LaPtSnSi (space group Cmcm) was studied in HSE06 hybrid DFT, where its density of states within about 0.2 eV of the Fermi energy equals 0.274 states/eV per atom.
Within PET-OMat-S (machine-learned potential), Ti5W4 (space group P-3m1) is found to have a heat of formation of 0.04 eV per atom.
Within MACE-MPA-0+D3(BJ) (machine-learned potential), GeBr$_{4}$ (germanium(IV) bromide) (space group I$\bar{4}$2m) (under an applied pressure of 1.5 GPa) is found to have a volume per atom of 31.6 Å^3/atom. Experimentally, GeBr4 (P21/c) at ambient pressure has a volume of 34.68 Å³/atom (93 K, diffraction).
Within HSE06 hybrid DFT, InS (indium monosulfide) (space group Pnnm) is found to have an electron effective mass of 0.45 m0. Experiment gives it an electron mass of 0.4 m_e (orthorhombic).
Within r2SCAN+D3(BJ), coronene (C$_{24}$H$_{12}$) is found to have a min. optical phonon freq. at Γ (imag. as negative) of 37.01 1/cm.
Within rev-vdW-DF2, CaS2C2O6H6 (space group R-3) (on the lattice of CaS2C2O6F6) is found to have an electron effective mass of 0.92 m0.
Within SCAN0, chalcopyrite cadmium germanium arsenide is found to have a volume per atom of 24.6 Å^3/atom.
La$_{4}$Ni$_{3}$PtO$_{10}$ (space group P$\bar{1}$) (biaxially strained by -1% in the (001) plane) was studied in SevenNet-l3i5 (machine-learned potential), where its strain-induced change in total energy equals 1.348 meV atom⁻¹ and its average in-plane stress (tensile positive) equals -1.532 GPa.
SrO$_{2}$ (strontium peroxide) (space group Pa$\bar{3}$) was studied in vdW-DF-C09, where its computed band gap equals 2.92 eV.
V$_{4}$PbSiN$_{2}$ (space group P2/m) was studied in PBEsol+DMFT, where its computed band gap equals 0.00 eV.
Sr$_{2}$TaNO$_{3}$ (space group Immm) (under an applied pressure of 6 GPa) was studied in HSE06 hybrid DFT, where its first-shell Sr bond distance (max.) equals 2.823 angstrom and its dilatation ΔV/V equals -3.630 %.
SrZrSO$_{6}$ (space group P312) was studied in DD-r2SCANH, where its computed band gap equals 5.31 eV.
Within r2SCAN meta-GGA, double perovskite strontium aluminum niobate (under uniaxial strain of +3.6% in the [111] direction, other dimensions fixed) is found to have a strain-induced change in total energy of 15.96 meV atom⁻¹ and a uniaxial stress σ (positive in tension) of 11.65 GPa.
LaOs2Ga2C (space group P4/mmm) was studied in HSE06 hybrid DFT, where its elastic tensor component C$_{33}$ equals 253.8 GPa, its elastic tensor component C$_{44}$ equals 93.00 GPa, its ν (Hill average) equals 0.236, its v$_{L}$ (polycrystal) equals 5.352 km s⁻¹, its isotropic aggregate V$_{S}$ equals 3.147 km s⁻¹ and its elastic Debye temperature θ$_{D}$ equals 411.4 K.
Within r2SCAN+rVV10, HfSnO$_{4}$ (space group Pmn2$_{1}$) ([001] axis strained uniaxially by +3%) is found to have a strain-induced change in total energy of 4.439 meV atom⁻¹ and a uniaxial stress σ (positive in tension) of 4.120 GPa.
Within r2SCAN meta-GGA, Ga$_{4}$Sb$_{4}$P$_{5}$As$_{3}$ (space group Pmm2) is found to have a volume per atom of 22.3 Å^3/atom.